r2SCAN run on NiFeF5 (C2/c) finished: magnetic moment = 0.4 Bohr magnetons per atom
PBE run on LaNiBN (P4/nmm) finished: near-Fermi-level density of states (DOS, window half-width ≈ 0.2 eV) = 0.428 states/eV per atom
SevenNet-l3i5 (machine-learned potential) run on Sn2ZrTiO6 (P4mm) finished: formation energy per atom = -2.3 eV/atom
HSE06 run on SnGeS2 (Cmc21) finished: calculated minimum direct energy gap = 1.622 eV
PBE+D3(BJ) run on AlNbSb2Cl2 (P2/m) finished: cell volume per atom = 23 Å³ per atom
PBE run on Rb4HCl3 (P4/mmm) finished: minimum optical phonon frequency ω_min at the Γ point (imaginary modes negative) = 24.92 1/cm
vdW-DF-cx run on SnO2 (P42/nmc) (remark: without LO-TO splitting) finished: maximum zone-center phonon frequency (no LO-TO splitting) = 682 1/cm [lab value: SnO2 (rutile (cassiterite), P42/mnm): highest zone-centre phonon 773 cm⁻¹ (Raman)]
PBEsol run on IrRhCo2 (Cm), +2% uniaxial strain along [010] finished: a-axis lattice constant = 8.564 Å, b lattice parameter = 2.675 Å, unit-cell parameter c = 4.372 Å, crystallographic density Dx = 13.97 g/cc, mean NN distance = 2.525 Å, d_min(Rh–first shell) = 2.531 Å
PBE run on IrSn2 (Fm-3m), at 1 GPa finished: near-Fermi-level density of states (DOS, window half-width ≈ 0.2 eV) = 0.420 states/eV per atom, Fermi-surface average of vF = 7.769 10⁵ m/s
PBE+D3(BJ) run on S (P3121) finished: cell volume per atom = 24 Å³ per atom [lab value: S (Fddd): volume 25.52 Å³/atom (diffraction)]
vdW-DF-cx run on ZrS2 (P-3m1) (remark: without LO-TO splitting) finished: maximum zone-center phonon frequency (no LO-TO splitting) = 326 1/cm [lab value: highest zone-centre phonon 335 cm⁻¹ (Raman at room temperature)]
Stillinger-Weber (force field) run on Cd2HgZn3Te6 (P3m1), P3m1 order with 40% unlike pairs finished: relative energy vs. the P3m1 ordering with 20% heteroatomic pairs = 0.009 meV atom⁻¹